At the GGA-PBEsol level, ScNbO₄ [#12] shows a shear modulus (Hill average) of 51.72 GPa, a Young's modulus (Hill average) of 140.4 GPa, a Poisson's ratio (Hill average) of 0.357, a longitudinal speed of sound in a polycrystal of 7.527 km/s and a transverse speed of sound in a polycrystal of 3.544 km/s. According to GGA-PBEsol, ordered In₀.₇₅Ga₀.₂₅P₀.₅Sb₀.₅ [#156] has a shear modulus (Hill average) of 26.01 GPa, a Young's modulus (Hill average) of 67.31 GPa, an elastic constant C11 of 90.45 GPa, an elastic constant C12 of 40.89 GPa and an elastic constant C13 of 29.13 GPa. At the SevenNet-l3i5 (machine-learned potential) level, RbLi₂AcSb₂ [#12] shows a shear modulus (Hill average) of 10.11 GPa, a Young's modulus (Hill average) of 25.82 GPa, an elastic constant C11 of 35.20 GPa, an elastic constant C12 of 9.99 GPa, an elastic constant C13 of 13.71 GPa and an elastic constant C33 of 28.30 GPa. At the PET-OMat-S (machine-learned potential) level, Ta₁₀W [#12] shows a shear modulus (Hill average) of 38.49 GPa, a Young's modulus (Hill average) of 108.2 GPa, a Poisson's ratio (Hill average) of 0.406, a longitudinal speed of sound in a polycrystal of 3.815 km/s, a transverse speed of sound in a polycrystal of 1.519 km/s and an elastic Debye temperature of 195.4 K. According to MACE-MPA-0 (machine-learned potential), ordered Ba₀.₂₅Sr₀.₇₅AgAs₀.₅Sb₀.₅ [#8] has a shear modulus (Hill average) of 25.31 GPa, a Young's modulus (Hill average) of 63.17 GPa, a highest zone-centre vibration of the computed cell of 168.2 cm⁻¹, an energy of mixing from Ba2Ag2AsSb and Sr2Ag2AsSb in the P-6m2 structure of 3.144 meV/atom, a Poisson's ratio (Hill average) of 0.248 and a longitudinal speed of sound in a polycrystal of 3.518 km/s. At the PET-MAD-S 1.6 (machine-learned potential) level, TiPd4 [I4/m] shows a shear modulus (Hill average) of 57.24 GPa, a Young's modulus (Hill average) of 153.5 GPa, an elastic constant C11 of 218.2 GPa, an elastic constant C12 of 113.7 GPa, an elastic constant C13 of 143.1 GPa and an elastic constant C33 of 210.3 GPa. At the PET-MAD-S 1.6 (machine-learned potential) level, Mo₃PtSe₂S₂Te₄ [#8] shows a shear modulus (Hill average) of 31.44 GPa, a Young's modulus (Hill average) of 81.02 GPa, a highest zone-centre vibration of the computed cell of 415.3 cm⁻¹, an energy of mixing from Mo3PtS4Te4 and Mo3PtSe4Te4 in the R3m structure of 3.465 meV/atom, a Poisson's ratio (Hill average) of 0.288 and a longitudinal speed of sound in a polycrystal of 3.784 km/s. According to GGA-PBEsol, AgSbSe [#62] has a shear modulus (Hill average) of 11.42 GPa, a Young's modulus (Hill average) of 31.59 GPa, a Poisson's ratio (Hill average) of 0.383, a longitudinal speed of sound in a polycrystal of 3.165 km/s, a transverse speed of sound in a polycrystal of 1.380 km/s and an elastic Debye temperature of 151.9 K. According to EAM (force field), Fe [#225] has a shear modulus (Hill average) of 12.35 GPa, a Young's modulus (Hill average) of 34.32 GPa, an elastic constant C11 of 68.81 GPa, an elastic constant C12 of 43.04 GPa, an elastic constant C44 of 12.01 GPa and a Poisson's ratio (Hill average) of 0.389. Experiment gives Fe (Im-3m) a Young's modulus of 211 GPa (electrolytic iron). Experiment gives Fe (bcc, Im-3m) a shear modulus of 81.6 GPa. Experiment gives Fe (α, Im-3m) a Poisson's ratio of 0.29 (298 K). At the PET-OMat-S (machine-learned potential) level, Zr₂PtSi₂Ge [#31] shows a shear modulus (Hill average) of 60.35 GPa, a Young's modulus (Hill average) of 158.9 GPa, a Poisson's ratio (Hill average) of 0.317, a longitudinal speed of sound in a polycrystal of 5.210 km/s, a transverse speed of sound in a polycrystal of 2.699 km/s and an elastic Debye temperature of 350.4 K. According to SevenNet-0 (machine-learned potential), Zr₂Ir₃Ni₃ [#47] has a shear modulus (Hill average) of 53.92 GPa, a Young's modulus (Hill average) of 148.5 GPa and a Poisson's ratio (Hill average) of 0.377. At the MACE-MPA-0 (machine-learned potential) level, Ca₂Ag [#139] shows a shear modulus (Hill average) of 14.50 GPa, a Young's modulus (Hill average) of 36.21 GPa, an elastic constant C11 of 47.81 GPa, an elastic constant C12 of 12.73 GPa, an elastic constant C13 of 15.40 GPa and an elastic constant C33 of 35.08 GPa. According to PET-OMat-S (machine-learned potential), TaNb₄Fe [#12] has a shear modulus (Hill average) of 37.16 GPa, a Young's modulus (Hill average) of 104.4 GPa, a highest zone-centre vibration of the computed cell of 234.1 cm⁻¹, an energy of mixing from Ta5Fe and Nb5Fe in the C2/m structure of 15.34 meV/atom, a Poisson's ratio (Hill average) of 0.405 and a longitudinal speed of sound in a polycrystal of 4.860 km/s. According to PET-MAD-S 1.6 (machine-learned potential), ordered Cs₀.₇₅Rb₀.₂₅BrF [#38] has a shear modulus (Hill average) of 8.04 GPa, a Young's modulus (Hill average) of 21.35 GPa, a highest zone-centre vibration of the computed cell of 291.2 cm⁻¹, an energy of mixing from RbBrF and CsBrF in the I4/mmm structure of 6.400 meV/atom, a Poisson's ratio (Hill average) of 0.328 and a longitudinal speed of sound in a polycrystal of 2.785 km/s. At the MACE-MPA-0 (machine-learned potential) level, CuPt₂NiAl₄ [#47] (remark: doubtful: it relaxed to a cell whose proportions differ from the given one's by over 8%) shows a shear modulus (Hill average) of 49.12 GPa, a Young's modulus (Hill average) of 134.6 GPa, a highest zone-centre vibration of the computed cell of 353.4 cm⁻¹, an energy of mixing from Pt3NiAl4 and Cu3NiAl4 in the P4/mmm structure of -10.08 meV/atom, a Poisson's ratio (Hill average) of 0.370 and a longitudinal speed of sound in a polycrystal of 5.017 km/s. At the MACE-MPA-0 (machine-learned potential) level, InBiSe₂ [#8] shows a shear modulus (Hill average) of 12.24 GPa, a Young's modulus (Hill average) of 32.33 GPa, a Poisson's ratio (Hill average) of 0.321, a longitudinal speed of sound in a polycrystal of 2.664 km/s, a transverse speed of sound in a polycrystal of 1.369 km/s and an elastic Debye temperature of 145.9 K. According to SevenNet-0 (machine-learned potential), Mg₃PdAu₅Zn₃ [#44] (remark: doubtful: it relaxed to a cell whose proportions differ from the given one's by over 8%) has a shear modulus (Hill average) of 6.71 GPa, a Young's modulus (Hill average) of 19.68 GPa, a highest zone-centre vibration of the computed cell of 227.8 cm⁻¹, a Poisson's ratio (Hill average) of 0.466, a longitudinal speed of sound in a polycrystal of 3.057 km/s and a transverse speed of sound in a polycrystal of 0.773 km/s. At the EAM (force field) level, Co3Ni [I4/mmm] shows a shear modulus (Hill average) of 66.56 GPa, a Young's modulus (Hill average) of 177.4 GPa, an elastic constant C11 of 221.6 GPa, an elastic constant C12 of 155.3 GPa, an elastic constant C13 of 154.7 GPa and an elastic constant C33 of 220.9 GPa. According to PET-OMat-S (machine-learned potential), LaYPt₄Ni₆ [#71] has a shear modulus (Hill average) of 65.04 GPa, a Young's modulus (Hill average) of 170.7 GPa, a highest zone-centre vibration of the computed cell of 259.6 cm⁻¹, an energy of mixing from YPt2Ni3 and LaPt2Ni3 in the P6/mmm structure of 3.385 meV/atom, a Poisson's ratio (Hill average) of 0.312 and a longitudinal speed of sound in a polycrystal of 4.496 km/s. According to PET-OMat-S (machine-learned potential), ordered FeAsSb₀.₅P₀.₅ [#12] has a shear modulus (Hill average) of 78.47 GPa, a Young's modulus (Hill average) of 194.7 GPa, a highest zone-centre vibration of the computed cell of 357.0 cm⁻¹, an energy of mixing from FeAsP and FeAsSb in the P2/m structure of -16.26 meV/atom, a Poisson's ratio (Hill average) of 0.240 and a longitudinal speed of sound in a polycrystal of 5.633 km/s. According to SevenNet-0 (machine-learned potential), KCd2F5 [Immm] has a shear modulus (Hill average) of 16.31 GPa, a Young's modulus (Hill average) of 44.37 GPa, a Poisson's ratio (Hill average) of 0.360, a longitudinal speed of sound in a polycrystal of 3.945 km/s, a transverse speed of sound in a polycrystal of 1.846 km/s and an elastic Debye temperature of 247.8 K. According to rigid-ion Morse (force field), Ni₂SiO₄ spinel has a shear modulus (Hill average) of 109.4 GPa, a Young's modulus (Hill average) of 277.7 GPa, an elastic constant C11 of 329.4 GPa, an elastic constant C12 of 136.6 GPa, an elastic constant C44 of 119.0 GPa and a Poisson's ratio (Hill average) of 0.270. Experimentally, it has a shear modulus of 106 GPa (spinel, single crystal, 298 K), a C11 of 366 GPa (single crystal, 293 K, Brillouin spectroscopy), a C12 of 155 GPa (spinel, single crystal, 298 K) and a C44 of 106 GPa (spinel, single crystal, 298 K). Experimentally, Ni2SiO4 (olivine, Pnma) has a Poisson's ratio of 0.29 (single crystal, 298 K, Hill average of single-crystal constants, Brillouin scattering). According to GGA-PBEsol, Hg₃TeSe₂ [#36] has a shear modulus (Hill average) of 13.65 GPa, a Young's modulus (Hill average) of 37.37 GPa, a highest zone-centre vibration of the computed cell of 174.1 cm⁻¹, a Poisson's ratio (Hill average) of 0.369, a longitudinal speed of sound in a polycrystal of 2.871 km/s and a transverse speed of sound in a polycrystal of 1.309 km/s. At the PET-MAD-S 1.6 (machine-learned potential) level, Nb4Mo8Ir3Rh [Cm] shows a shear modulus (Hill average) of 82.41 GPa, a Young's modulus (Hill average) of 216.8 GPa, a highest zone-centre vibration of the computed cell of 248.1 cm⁻¹, an energy of mixing from NbMo2Ir and NbMo2Rh in the Ama2 structure of -0.954 meV/atom, a Poisson's ratio (Hill average) of 0.315 and a longitudinal speed of sound in a polycrystal of 5.067 km/s. According to GGA-PBEsol, BaCuBiTe₃ [#11] has a shear modulus (Hill average) of 18.47 GPa, a Young's modulus (Hill average) of 46.71 GPa, a Poisson's ratio (Hill average) of 0.264, a longitudinal speed of sound in a polycrystal of 2.921 km/s and a transverse speed of sound in a polycrystal of 1.653 km/s. According to PET-MAD-S 1.6 (machine-learned potential), ordered Ta₀.₅Nb₀.₅As [#7] has a shear modulus (Hill average) of 91.22 GPa, a Young's modulus (Hill average) of 229.3 GPa, a highest zone-centre vibration of the computed cell of 276.4 cm⁻¹, a Poisson's ratio (Hill average) of 0.257, a longitudinal speed of sound in a polycrystal of 5.263 km/s and a transverse speed of sound in a polycrystal of 3.011 km/s. At the PET-MAD-S 1.6 (machine-learned potential) level, Ti₆RhCu [#139] shows a shear modulus (Hill average) of 48.82 GPa, a Young's modulus (Hill average) of 128.9 GPa, an elastic constant C11 of 180.4 GPa, an elastic constant C12 of 89.44 GPa, an elastic constant C13 of 104.0 GPa and an elastic constant C33 of 129.8 GPa. At the MACE-MPA-0 (machine-learned potential) level, BeCd2HgTe4 [I-42m] shows a shear modulus (Hill average) of 15.01 GPa, a Young's modulus (Hill average) of 39.89 GPa, an elastic constant C11 of 50.47 GPa, an elastic constant C12 of 31.91 GPa, an elastic constant C13 of 33.34 GPa and an elastic constant C33 of 51.01 GPa. According to PET-OMAD-S (machine-learned potential), LiPtPd2 [Cmmm] has a shear modulus (Hill average) of 68.49 GPa, a Young's modulus (Hill average) of 180.5 GPa, an elastic constant C11 of 212.5 GPa, an elastic constant C12 of 127.8 GPa, an elastic constant C13 of 144.3 GPa and an elastic constant C33 of 236.3 GPa. According to SOGGA, ordered Pt₂AgSe₁.₅S₁.₅ [#156] has a shear modulus (Hill average) of 24.16 GPa, a Young's modulus (Hill average) of 65.36 GPa, a highest zone-centre vibration of the computed cell of 343.4 cm⁻¹, an energy of mixing from Pt2AgSe3 and Pt2AgS3 in the P-3m1 structure of 7.752 meV/atom, a Poisson's ratio (Hill average) of 0.353 and a longitudinal speed of sound in a polycrystal of 3.274 km/s. At the PET-OMat-S (machine-learned potential) level, Ag3Br3Cl2 [Cm] shows a shear modulus (Hill average) of 5.93 GPa, a Young's modulus (Hill average) of 15.13 GPa, a highest zone-centre vibration of the computed cell of 239.4 cm⁻¹, an energy of mixing from Ag3Cl5 and Ag3Br5 in the C2/m structure of 1.619 meV/atom, a Poisson's ratio (Hill average) of 0.277 and a longitudinal speed of sound in a polycrystal of 2.073 km/s. According to PET-MAD-S 1.6 (machine-learned potential), RhIr₂Te₆ [#12] has a shear modulus (Hill average) of 39.67 GPa, a Young's modulus (Hill average) of 102.0 GPa and a Poisson's ratio (Hill average) of 0.285.